Simulation summary

cubic ZrBaO3 (Pm-3m, No. 221); BLYP; bulk modulus 141 GPa
wolframite-type MgWO4 (P2/c); rVV10, under hydrostatic pressure; bulk modulus 140 GPa [measured: bulk modulus = 144 GPa (single crystal, high-pressure single-crystal diffraction of Macavei and Schulz)]
CsCl-type AgLa (Pm-3m, No. 221); rVV10; bulk modulus 54 GPa [measured: bulk modulus = 48.9 GPa (270 K, from measured elastic constants)]
bismuthinite (Bi2S3); MS2, Reuss's bound, as under hydrostatic pressure; bulk modulus 27 GPa [measured: bulk modulus = 36.6 GPa (pressure-volume equation of state)]
Cu3SbSe4 (I-42m); rev-vdW-DF2; bulk modulus 62 GPa
zircon (ZrSiO4); vdW-DF-cx; bulk modulus 220 GPa [measured: bulk modulus = 227 GPa (zircon, single crystal, 298 K, assumed K' of 6.5; data considered anomalous, high-pressure X-ray diffraction)]
orthorhombic GaLaO3 (Pnma, No. 62); LDA, under hydrostatic pressure; bulk modulus 186 GPa [measured: bulk modulus = 165 GPa (second-order Birch-Murnaghan fit to published V-P data)]
CoP3 skutterudite; HSE06; bulk modulus 160 GPa [measured: bulk modulus = 152 GPa (skutterudite)]
cubic perovskite PbCsCl3; PBE; bulk modulus 22 GPa [measured: bulk modulus = 20.5 GPa (cubic perovskite, 323 K, adiabatic, from single-crystal constants, pulse ultrasonic elastic constants)]
cubic TiBaO3; revTPSS; bulk modulus 175 GPa [measured: bulk modulus = 200 GPa (cubic perovskite)]
orthorhombic ZnBaF4 (Cmc2_1, No. 36); r2SCAN+D4, Reuss's bound, as under hydrostatic pressure; bulk modulus 58 GPa
Mn3O4 (I41/amd); revPBE+D3, under hydrostatic pressure (remark: D3 may have made this false); bulk modulus 120 GPa [measured: bulk modulus = 137.4 GPa]